{"compound": "Hg3Zn4Se7", "space_group": "R3", "method": "DFT (r2SCAN)", "remark": "without LO-TO splitting", "top zone-centre optical mode [1/cm]": 211}
{"compound": "fluorite-type SrBr2", "method": "HSE06+BSE", "index of refraction at 589 nm (excitons included)": 1.998}
{"compound": "MgZnHg4Se4Te2", "space_group": "Cm, no. 8", "system": "4 GPa", "method": "DFT (PBEsol)", "atomic volume [A^3/atom]": 27.0}
{"compound": "CoB", "space_group": "P-6m2, no. 187", "experiment": "CoB (Pnma): volume = 7.86 Å³/atom (diffraction)", "method": "DFT-LDA", "atomic volume [A^3/atom]": 7.9}